First-principles data

ReTiSeTe$_3$ in P3m1 was studied in r²SCAN, where its DOS within ~0.2 eV of E$_F$ equals 0.471 states/eV per atom and its spin polarisation of the electronic states near the Fermi level equals 6.42 %. Within r²SCAN-L, VSe in P63/mmc (+1% uniaxial strain along [0001]) (remark: not the ground state) is found to have a DOS within ~0.2 eV of E$_F$ of 0.335 states/eV per atom, a mean carrier speed at the Fermi energy of 2.748 10⁵ m/s, a spin polarisation of the electronic states near the Fermi level of 8.26 % and a largest single-site spin moment (m$_{max}$) of 2.537 μB. Within vdW-DF3-opt1, CuAu$_2$Si in P4/mmm is found to have a DOS within ~0.2 eV of E$_F$ of 0.287 states/eV per atom and a mean carrier speed at the Fermi energy of 9.527 10⁵ m/s. fluorite-type CoSi$_2$ in Fm$\bar{3}$m ((111)-plane biaxial strain: +2%, cell clamped out of plane) was studied in HSE, where its DOS within ~0.2 eV of E$_F$ equals 0.274 states/eV per atom and its mean carrier speed at the Fermi energy equals 9.390 10⁵ m/s. Within GGA-PBEsol, SrMn2H6 in P6/mmm is found to have a DOS within ~0.2 eV of E$_F$ of 0.403 states/eV per atom, a spin polarisation of the electronic states near the Fermi level of -58.65 %, a modulus of rigidity (Hill average) of 31.28 GPa, a Hill-averaged Young's modulus of 79.27 GPa, a largest single-site spin moment (m$_{max}$) of 2.618 μB and a ν$_H$ of 0.267. Within BLYP, Rh$_3$TaTi$_4$ in P4/mmm is found to have a DOS within ~0.2 eV of E$_F$ of 1.062 states/eV per atom. Within mBEEF, RhPtAl2 in Pmmm is found to have a DOS within ~0.2 eV of E$_F$ of 0.276 states/eV per atom, a mean carrier speed at the Fermi energy of 7.477 10⁵ m/s and a total energy with respect to the I4/mmm structure of 9.35 meV/atom. Heusler SnCo$_2$Sc (at 15 GPa) was studied in optB88-vdW+SOC, where its DOS within ~0.2 eV of E$_F$ equals 0.388 states/eV per atom, its largest single-site spin moment (m$_{max}$) equals 0.585 μB and its magnitude of the largest atomic orbital magnetic moment equals 0.024 μB. In experiments on SnCo2Sc (Fm-3m) at ambient pressure, the ordered moment is 0.55 μB (for Co, magnetization at 5 K). Within r²SCAN, HfGeAs in P4/nmm is found to have a DOS within ~0.2 eV of E$_F$ of 0.320 states/eV per atom, a direction-averaged Drude plasma frequency of 5.294 eV, a bare in-plane plasma frequency ω$_p$,ab of 6.201 eV, a Drude plasma energy ħω_p along the c axis of 2.678 eV, a product of resistivity and electron mean free path, averaged over directions of 14.83 10⁻¹⁶ Ω m² and a basal-plane ρλ of 11.05 10⁻¹⁶ Ω m². Within GGA-PBEsol, OsZrGe in P$\bar{6}$2m is found to have a DOS within ~0.2 eV of E$_F$ of 0.455 states/eV per atom. Within HSE, RuNbZrC in P$\bar{6}$m2 is found to have a DOS within ~0.2 eV of E$_F$ of 0.482 states/eV per atom. LuO$_3$ in Cmcm ((001)-plane biaxial strain: +2%, cell clamped out of plane) was studied in HSE, where its DOS within ~0.2 eV of E$_F$ equals 0.310 states/eV per atom, its strain energy E$_s$ equals 5.732 meV/atom and its mean biaxial stress (tension positive) equals 3.788 GPa. Within HSE12s, Al$_3$Ni$_5$ in Cmmm ((010) in-plane biaxial strain of +3%) is found to have a DOS within ~0.2 eV of E$_F$ of 0.297 states/eV per atom, a strain energy E$_s$ of 13.39 meV/atom and a mean biaxial stress (tension positive) of 5.525 GPa. Within HSE, BiPbCaBa in Pmmm is found to have a DOS within ~0.2 eV of E$_F$ of 0.428 states/eV per atom and a mean carrier speed at the Fermi energy of 8.569 10⁵ m/s. ZnAuPt$_2$ in Pmm2 (in the unit cell of Pt$_2$CuZn) was studied in HSE12, where its DOS within ~0.2 eV of E$_F$ equals 0.264 states/eV per atom and its mean carrier speed at the Fermi energy equals 9.957 10⁵ m/s. Al$_4$NbZr in F$\bar{4}$3m was studied in SCAN, where its DOS within ~0.2 eV of E$_F$ equals 0.364 states/eV per atom. Zr$_2$Hf in P6/mmm ((0001) in-plane biaxial strain of -1.5%) was studied in r²SCAN, where its DOS within ~0.2 eV of E$_F$ equals 0.666 states/eV per atom, its mean carrier speed at the Fermi energy equals 4.146 10⁵ m/s, its strain energy E$_s$ equals 7.836 meV/atom and its mean biaxial stress (tension positive) equals -3.773 GPa. Within r²SCAN, ZnCuTiMg in F$\bar{4}$3m ((110) in-plane biaxial strain of +3%) is found to have a DOS within ~0.2 eV of E$_F$ of 0.512 states/eV per atom, a mean carrier speed at the Fermi energy of 4.323 10⁵ m/s, a strain energy E$_s$ of 17.26 meV/atom and a mean biaxial stress (tension positive) of 5.681 GPa. Y4N3 in I4/mmm was studied in r²SCAN+SOC, where its DOS within ~0.2 eV of E$_F$ equals 0.306 states/eV per atom. Within optB88-vdW, PdPtHfZn in F$\bar{4}$3m is found to have a DOS within ~0.2 eV of E$_F$ of 0.509 states/eV per atom and a mean carrier speed at the Fermi energy of 5.765 10⁵ m/s. CaRuSi2 in P4/mmm was studied in r²SCAN, where its DOS within ~0.2 eV of E$_F$ equals 0.624 states/eV per atom, its mean carrier speed at the Fermi energy equals 3.054 10⁵ m/s, its direction-averaged Drude plasma frequency equals 3.643 eV, its bare in-plane plasma frequency ω$_p$,ab equals 3.654 eV, its Drude plasma energy ħω_p along the c axis equals 3.623 eV and its product of resistivity and electron mean free path, averaged over directions equals 15.55 10⁻¹⁶ Ω m². Cu$_3$Ba$_2$O$_5$ in Cmmm was studied in AM05, where its DOS within ~0.2 eV of E$_F$ equals 0.332 states/eV per atom. Within r²SCAN, Ba4Cu2Sb3P in Cm is found to have a DOS within ~0.2 eV of E$_F$ of 0.525 states/eV per atom. Mg3Y2Mn in P4/mmm was studied in r²SCAN (remark: doubtful: it relaxed to a cell whose proportions differ from the given one's by over 8%), where its DOS within ~0.2 eV of E$_F$ equals 0.755 states/eV per atom, its spin polarisation of the electronic states near the Fermi level equals -34.70 %, its modulus of rigidity (Hill average) equals 24.86 GPa, its Hill-averaged Young's modulus equals 62.91 GPa, its C$_{11}$ equals 58.45 GPa and its C$_{12}$ equals 31.51 GPa. Within r²SCAN, ordered Si$_{0.5}$Ge$_{0.125}$Sn$_{0.375}$ in Pmm2 ((010)-plane biaxial strain: +1.6%, cell clamped out of plane) is found to have a DOS within ~0.2 eV of E$_F$ of 0.020 states/eV per atom, a strain energy E$_s$ of 6.660 meV/atom and a mean biaxial stress (tension positive) of 2.506 GPa. Within DFT-LDA, L12 Fe3Pt in Pm-3m (+3% biaxial strain in the (111) plane, other dimensions held) is found to have a DOS within ~0.2 eV of E$_F$ of 1.798 states/eV per atom, a mean carrier speed at the Fermi energy of 2.549 10⁵ m/s, a spin polarisation of the electronic states near the Fermi level of 32.03 % and a largest single-site spin moment (m$_{max}$) of 1.512 μB. When unstrained Fe3Pt (ordered fcc, Pm-3m) is measured, the ordered moment is 2.7 μB (for Fe). Within SCAN, AlV$_2$C in R3m is found to have a DOS within ~0.2 eV of E$_F$ of 0.524 states/eV per atom and a mean carrier speed at the Fermi energy of 3.360 10⁵ m/s. Within TM, In$_2$Sb in P6$_3$/mmc (remark: doubtful) is found to have a DOS within ~0.2 eV of E$_F$ of 0.330 states/eV per atom. Within r²SCAN, Mo$_2$BGa in P6$_3$/mmc is found to have a DOS within ~0.2 eV of E$_F$ of 0.466 states/eV per atom. Within r²SCAN+SOC, Al$_3$Rh$_4$Ti in P4/mmm is found to have a DOS within ~0.2 eV of E$_F$ of 0.488 states/eV per atom. 3R-TaS$_2$ in R3m (uniaxial strain ε = -3% along [0001]) was studied in rVV10, where its DOS within ~0.2 eV of E$_F$ equals 0.830 states/eV per atom, its mean carrier speed at the Fermi energy equals 2.493 10⁵ m/s, its strain energy E$_s$ equals 3.547 meV/atom and its uniaxial tensile stress (negative in compression) equals -2.029 GPa. Al$_2$Ru$_4$NbTi in P4/mmm was studied in LAK, where its DOS within ~0.2 eV of E$_F$ equals 0.629 states/eV per atom.